First-principles data

Formula, Space group, Case, Functional, Remark, Result, measured
orthorhombic Zr3WRu2Si3, Amm2, -, DFT-PBE, -, mean atomic volume 16.3 Å³/atom, -
Ti2Te3S, -, nanosheet, DFT-PBE, doubtful, workfunction 4.98 eV, -
rhombohedral InGaP2, R-3m, -, DFT-r2SCAN, -, density 5.469 g cm⁻³; average distance from each atom to its closest neighbor 2.618 angstrom; a-axis lattice constant 3.750 angstrom; c 18.43 angstrom; average distance from the P site to its 6 nearest neighbors 2.657 angstrom, -
CuCrSnS4, Imma, +1.5% shear strain between [100] and [001], DFT-PBEsol, -, calculated VBM–CBM gap 0.39 eV, "unstrained CuCrSnS4 (cubic, Fd-3m): band gap = 0.9 eV"
2H-tungsten diselenide, -, -, DFT (LDA), -, elastic stiffness coefficient c33 77.85 GPa; elastic stiffness coefficient c44 26.96 GPa; Poisson's ratio (Voigt–Reuss–Hill average) 0.197, "WSe2 (2H, P63/mmc): C33 = 52.1 GPa (few layers, 300 K, Raman spectroscopy with linear chain analysis), C44 = 18.6 GPa (few layers, 300 K, Raman spectroscopy with linear chain analysis)"
nitratine (sodium nitrate), -, at p = 4 GPa, DFT-r2SCAN, -, calculated minimum direct energy gap 3.912 eV, -
trigonal yttrium orthoaluminate, P3m1, -, DFT-PBEsol, -, elastic stiffness coefficient c13 63.86 GPa; elastic stiffness coefficient c33 75.95 GPa; elastic stiffness coefficient c44 55.70 GPa; Poisson's ratio (Voigt–Reuss–Hill average) 0.335; longitudinal sound velocity vl (polycrystalline) 5.704 km/s; transverse acoustic velocity vT in polycrystalline form 2.841 km/s, "YAlO3 (Pnma): longitudinal speed of sound = 8.13 km/s (at room temperature, from the elastic moduli and density); YAlO3 (perovskite structure, Pnma): transverse speed of sound = 4.57 km/s (polycrystal)"
bismuth chloride, -, "nanosheet, in-plane uniaxial ε = +1.6%, ⊥ shortest lattice translation", DFT-PBE, -, me* 0.81 m₀, -